Calculated properties

- RuCo$_2$Ni (space group Pmm2): r2SCAN+rVV10 calculated band gap 0.0 eV
- In2B2N3P (space group P3m1): PBE+D3(BJ) density of states within about 0.2 eV of the Fermi level 0.278 states/eV per atom
- Ti$_4$CN$_3$ (space group P4/mmm), uniaxial [001] strain of +1%: GGA-PBE mean transverse strain -0.183 %
- Al$_2$PAs (space group R3m), -2.4% (11-20) biaxial strain: GGA-PBEsol volume 21 Å³/atom
- Sc3AlGaN5 (space group Cm): GGA-PBEsol density 4.845 g/cm³, mean distance to the nearest neighbour 2.123 Å, lattice constant a 10.23 Å, lattice constant b 3.091 Å, lattice constant c 7.514 Å, β of the conventional cell 119.5 °
- MnBi$_2$Te$_4$ (space group R-3m), uniaxial [11-20] strain of -4.5%: DFT-LDA largest spin moment on one atom 4.144 μB, energy relative to the unstrained cell 11.63 meV/atom, uniaxial stress, positive in tension -2.813 GPa; vs observed: unstrained MnBi2Te4 (R-3m): ordered moment = 4.04 μB (for Mn, 10 K, neutron powder diffraction)
- CuNiNbO$_4$ (space group P4$_1$22): PBE+U largest spin moment on one atom 1.800 μB
- Hf$_2$NbCN$_2$ (space group I4mm): MACE-MPA-0 (machine-learned potential) shear modulus (Hill average) 142.1 GPa, Young's modulus (Hill average) 365.3 GPa, elastic constant C11 490.4 GPa, elastic constant C12 224.1 GPa, elastic constant C13 157.1 GPa, elastic constant C33 497.8 GPa
- CdSnGe$_2$O$_7$ (space group C2), uniaxial [100] strain of +2%: GGA-PBEsol volume 13 Å³/atom
- PtNi$_3$Si$_4$ (space group P2$_1$), uniaxial [001] strain of +3%: GGA-PBE density of states within about 0.4 eV of the Fermi level 0.293 states/eV per atom, uniaxial stress, positive in tension 3.177 GPa
- anti-CdCl2-type Cs2O (space group R-3m): DFT-LDA (remark: without LO-TO splitting) top optical phonon 325 cm-1
- Ta$_2$NbWO$_8$ (space group Imm2), +1.6% (001) biaxial strain: r²SCAN density of states within about 0.4 eV of the Fermi level 0.365 states/eV per atom